First-principles data

* CsLuS2 (space group R-3m), (11-20) surface, 4.0 Å film: HSE06@PBE VBM depth below vacuum 5.69 eV
* ordered Hf₀.₅Zr₀.₅O₂ (space group P2₁/c): HSE06@PBE theoretical VBM–CBM gap 5.76 eV
* sphalerite-type CdTe, substitutional Ag impurity at the Cd site, on 1 of 16 sublattice sites: PBEsol energy of substitution 1.18 eV
* L21 MnNi₂Sb, (110) surface plane, 8.4 Å thick film: WC theoretical VBM–CBM gap 0.00 eV
* ilmenite NiO₃Ti (space group R-3), substitutional Al impurity at the Ni site, on 1 of 8 sublattice sites: AM05 net spin magnetisation per cell 13 Bohr magnetons, max. atomic spin moment ms 1.423 Bohr magnetons
* chalcopyrite CuGaTe2 (space group I-42d), Sb substituting for Te, 1 in 16: r2SCAN a-axis length 6.019 angstrom, c-axis lattice parameter 12.09 angstrom, average nearest-neighbor distance at the 4-coordinate dopant site 2.570 angstrom, ΔV/V (per-atom volumes) 0.128 %
* vacancy-ordered double perovskite Cl₆Cs₂Sn (space group Fm-3m), substitutional Al impurity at the Sn site, on 1 of 4 sublattice sites: LDA energy of substitution -0.40 eV
* beta-AgMgSb, substitutional Si impurity at the Sb site, on 1 of 8 sublattice sites: PBE a-axis length 4.432 angstrom, c-axis lattice parameter 6.825 angstrom, average nearest-neighbor distance at the 9-coordinate dopant site 2.869 angstrom, ΔV/V (per-atom volumes) -2.030 %
* ordered Al₀.₇₅Ga₀.₂₅Te (space group I-42m): PBEsol crystal density 5.285 g/cm³, mean nearest-neighbor separation 2.805 angstrom, a-axis length 7.966 angstrom, c-axis lattice parameter 6.545 angstrom, average bond length from Al to its 4 closest atoms 3.085 angstrom
* HfPd₂ (space group I4/mmm), (001) biaxial strain, ε∥ = +2.4%: PBE electronic density of states near the Fermi level (within about 0.4 eV) 0.548 states/eV per atom
* NaAgO (space group I4/mmm): PBEsol a-axis length 9.360 angstrom, c-axis lattice parameter 4.638 angstrom, crystal density 4.801 g/cm³, mean nearest-neighbor separation 2.141 angstrom, minimum nearest-neighbour distance 2.044 angstrom [measured: a = 9.52, c = 4.617 Å (diffraction)]
* ordered GaP₀.₄As₀.₆ (space group Cm), neutral vacant As site (site 2 of 3), 30 atoms/cell: r2SCAN (remark: doubtful) net spin magnetisation per cell 0.330 Bohr magnetons, max. atomic spin moment ms 0.041 Bohr magnetons
* C₂HfN₂Zr₃ (space group C2): r²SCAN+rVV10 (remark: doubtful: it includes the strain energy of another functional's geometry) excess enthalpy over a mechanical mixture of I4/mmm HfZr₃N₄ and I4/mmm HfZr₃C₄ -65.62 meV/atom
* Co₂MoTa (space group Cmmm), substitutional Pd impurity at the Co site, with 6.25% palladium: PBEsol electronic density of states near the Fermi level (within about 0.4 eV) 0.940 states/eV per atom
* N₃Ti₂Zr (space group I4/mmm), neutral vacant Zr site, 30 atoms per supercell, pure elements as reference: MACE-MPA-0 (machine-learned potential) defect formation enthalpy ΔHf 3.54 eV
* Al₃As₂Sb (space group P3m1), (11-20) surface plane, 8.3 Å thick film: r²SCAN+rVV10 VBM depth below vacuum 5.37 eV
* BiLi₂NbO₆ (space group R-3), (11-20) surface plane, 7.8 Å thick film: r2SCAN electron affinity (EA) 5.81 eV
* Hf2Ti5N7 (space group C2/m): r2SCAN formation energy from the elements -1.92 eV atom⁻¹
* β-Na₃PS₄, (001) surface plane, 6.9 Å thick film: PBEsol VBM depth below vacuum 5.95 eV
* B₂SiTi₃ (space group P6₃/mmc), substitutional N impurity at the B site, with 8.33% nitrogen: PBE electronic density of states near the Fermi level (within about 0.4 eV) 0.537 states/eV per atom
* CHf, slab model of the (001) surface, ca. 12 Å thick: PBE electronic density of states near the Fermi level (within about 0.2 eV) 0.145 states/eV per atom
* rosiaite-type O₆Sb₂Sr, neutral interstitial O, 27 atoms/cell: PW91 theoretical largest energy gap near the Fermi level 1.706 eV, theoretical energy gap between occupied and unoccupied states 1.706 eV [measured: undoped O6Sb2Sr (P-31m): band gap 5.0 eV (powder, optical)]
* B₂BaCu₂La₂O₁₀Sr (space group P4): SevenNet-l3i5 (machine-learned potential) transverse wave speed cT in a polycrystalline solid 2.510 km/s, elastic Debye temperature θD 356.1 K
* ordered Si₀.₅Ge₀.₃₇₅Sn₀.₁₂₅ (space group P3m1), substitutional P impurity at the Sn site, on 1 of 4 sublattice sites: PBEsol energy of substitution -0.05 eV